Calculated properties

| Compound | Space group | Functional | Result | experiment |
|---|---|---|---|---|
| SrCa2Zr2O7 | Cmc21 | DFT (r2SCAN) | computed minimum direct energy gap 4.46 eV | - |
| NaAu(IO3)4 | P1 | hybrid DFT (HSE06) | computed minimum direct energy gap 3.63 eV | band gap = 2.6 eV |
| Ca5SiSb2 | P-3m1 | hybrid DFT (HSE06) | computed minimum direct energy gap 1.29 eV | - |
| rhombohedral CuFeO2 | - | hybrid DFT (HSE06) | computed minimum direct energy gap 2.11 eV | - |
| Zn2I3Br | C2 | hybrid DFT (HSE06) | computed minimum direct energy gap 4.02 eV | - |
| OH2SCl4 | P1 | r2SCAN+D3 | computed minimum direct energy gap 2.86 eV | - |
| K2YGaTe4 | P-1 | hybrid DFT (HSE06) | computed minimum direct energy gap 1.89 eV | - |
| SrSeO3 | P21/m | hybrid DFT (HSE06) | computed minimum direct energy gap 5.11 eV | - |
| CsLiCdS2 | I-4m2 | hybrid DFT (HSE06) | computed minimum direct energy gap 3.18 eV; crystallographic density Dx 4.02 g/cm3; energy relative to the most stable decomposition products -47 meV atom⁻¹ | - |
| orthorhombic perovskite CaZrS3 | - | hybrid DFT (HSE06) | computed minimum direct energy gap 2.03 eV | - |
| CrSeCl | I4_1md | DFT-PBE | computed minimum direct energy gap 1.18 eV | - |
| rubidium mercury fluoride (Rb2HgF4) | I4/mmm | hybrid DFT (HSE06) | computed minimum direct energy gap 5.26 eV | - |
| sodium tungsten chloride (Na3WCl6) | P2_1/c | r2SCAN+rVV10 | computed minimum direct energy gap 2.33 eV | - |
| copper zinc manganese selenide (Cu2ZnMn2Se4) | Fmm2 | DFT (r2SCAN) | computed minimum direct energy gap 1.23 eV | - |
| tungsten chloride (WCl4) | C2/m | HSEsol | computed minimum direct energy gap 1.34 eV; crystallographic density Dx 4.30 g/cm3 | density = 4.62 g/cm³ (288 to 298 K) |
| NaB2F7 | C2/c | hybrid DFT (HSE06) | computed minimum direct energy gap 10.46 eV | - |
| RbLi2SbS4 | I-42m | hybrid DFT (HSE06) | computed minimum direct energy gap 3.34 eV | - |
| Zn2AlSbTe2 | Imm2 | hybrid DFT (HSE06) | computed minimum direct energy gap 2.25 eV | - |
| rubidium tantalum tungsten oxide (RbTaWO6) | Ima2 | DFT (r2SCAN) | computed minimum direct energy gap 3.92 eV | RbTaWO6 (Fd-3m): band gap = 3.8 eV (powder) |
| Li2Zn(CO3)2 | P-1 | hybrid DFT (HSE06) | computed minimum direct energy gap 7.04 eV | - |
| Rb3HgClF4 | P4/mmm | hybrid DFT (HSE06) | computed minimum direct energy gap 4.35 eV | - |
| rubidium sodium thallium fluoride (Rb2NaTlF6) | Fm-3m | hybrid DFT (HSE06) | computed minimum direct energy gap 5.70 eV; crystallographic density Dx 4.87 g/cm3; energy relative to the most stable decomposition products -25 meV atom⁻¹ | - |
| S8O | P21 | r2SCAN+D4 | computed minimum direct energy gap 2.68 eV | - |
| intermetallic Cs2LiYBi2 | P-4m2 | hybrid DFT (HSE06) | computed minimum direct energy gap 1.86 eV | - |
| cesium mercury chloride (CsHgCl3) | Pmm2 | hybrid DFT (HSE06) | computed minimum direct energy gap 3.99 eV; crystallographic density Dx 4.37 g/cm3; energy relative to the most stable decomposition products 8 meV atom⁻¹ | - |
| lithium iron chloride (LiFeCl4) | P-42c | hybrid DFT (HSE06) | computed minimum direct energy gap 3.71 eV | - |
| CsCl-type RbI | Pm-3m | hybrid DFT (HSE06) | computed minimum direct energy gap 4.83 eV | RbI (rocksalt, Fm-3m): band gap = 6.1 eV |
| thallium copper manganese selenide (TlCuMn3Se4) | Cmme | DFT (r2SCAN) | computed minimum direct energy gap 1.34 eV | - |
| magnesium nickel oxide (MgNi5O6) | C2/m | r2SCAN+U | computed minimum direct energy gap 3.82 eV | - |
| SiOS | Cmc2_1 | hybrid DFT (HSE06) | computed minimum direct energy gap 5.74 eV | - |
| lead tin fluoride (PbSn2F6) | P-1 | hybrid DFT (HSE06) | computed minimum direct energy gap 4.38 eV | - |
| lanthanum gold antimonide (La3Au3Sb4) | I-43d | r2SCAN+rVV10 | computed minimum direct energy gap 0.85 eV | smallest direct gap = 0.7 eV (polycrystal, optical reflectivity) |